[LAK] trigonal Sn2GeSi9 [P3m1], neutral silicon vacancy (site 3 of 9), 48-atom supercell: DOS near EF (about ±0.4 eV) = 0.155 states/eV per atom
[r2SCAN] orthorhombic Ga2MnSbO8 [Cmmm], neutral oxygen vacancy (next to 1 Ga, 1 Mn and 1 Sb), 24-atom supercell: DOS near EF (about ±0.4 eV) = 0.011 states/eV per atom, total spin moment ms of the cell = 6 Bohr magnetons, largest on-site spin moment = 2.615 Bohr magnetons
[AM05] tetragonal intermetallic Pd14AuBi [P4/mmm]: DOS near EF (about ±0.4 eV) = 1.411 states/eV per atom
[r2SCAN] tetragonal intermetallic Pd9Au2Zn [P4/mmm], neutral nitrogen at an interstitial site, 24-atom supercell (remark: doubtful): DOS near EF (about ±0.4 eV) = 0.793 states/eV per atom
[PBEsol] orthorhombic intermetallic TaIr [Pmma]: DOS near EF (about ±0.4 eV) = 0.765 states/eV per atom
[HLE17] Hf3GaN2 [P63/mmc]: DOS near EF (about ±0.4 eV) = 0.393 states/eV per atom
[r2SCAN+rVV10] ZrNi2Si2 [I4/mmm]: DOS near EF (about ±0.4 eV) = 0.577 states/eV per atom
[optB86b-vdW] Sr6Ga5N [R-3c]: DOS near EF (about ±0.4 eV) = 0.428 states/eV per atom
[optB88-vdW] rhombohedral palladium tin antimonide Pd2Sn4Sb [R-3m], silver incorporated on the palladium sublattice, 1/8 substitution: DOS near EF (about ±0.4 eV) = 0.463 states/eV per atom
[rVV10] 1T'-tantalum ditelluride [C2/m], bismuth incorporated on the tellurium sublattice (site 3 of 3), 1/18 substitution: DOS near EF (about ±0.4 eV) = 0.478 states/eV per atom
[r2SCAN+SOC] ScTiCu4GaAl [P4/mmm], Ge substituting for Al, 1 in 4: DOS near EF (about ±0.4 eV) = 0.296 states/eV per atom
[GAM] tetragonal intermetallic ScRhIn5 [P4/mmm], niobium incorporated on the scandium sublattice, 1/4 substitution: DOS near EF (about ±0.4 eV) = 0.404 states/eV per atom
[SOGGA] tetragonal lanthanum rhodium gallium germanide LaRh2GaGe [I4mm], zinc incorporated on the gallium sublattice, 1/5 substitution: DOS near EF (about ±0.4 eV) = 0.513 states/eV per atom
[PBEsol] orthorhombic SRO [Imma]: DOS near EF (about ±0.4 eV) = 0.511 states/eV per atom, spin polarization near the Fermi level = -20.22 %, largest on-site spin moment = 1.147 Bohr magnetons; vs experiment: SrRuO3 (Pnma): ordered moment = 1.4 μB (for Ru, neutron powder diffraction)
[optB88-vdW] tetragonal barium iridium silver nitride Ba2IrAgN [P4/mmm]: DOS near EF (about ±0.4 eV) = 0.395 states/eV per atom
[PBEsol] L12 Rh3Nb, aluminum incorporated on the rhodium sublattice, 16.7% Al doping: DOS near EF (about ±0.4 eV) = 0.645 states/eV per atom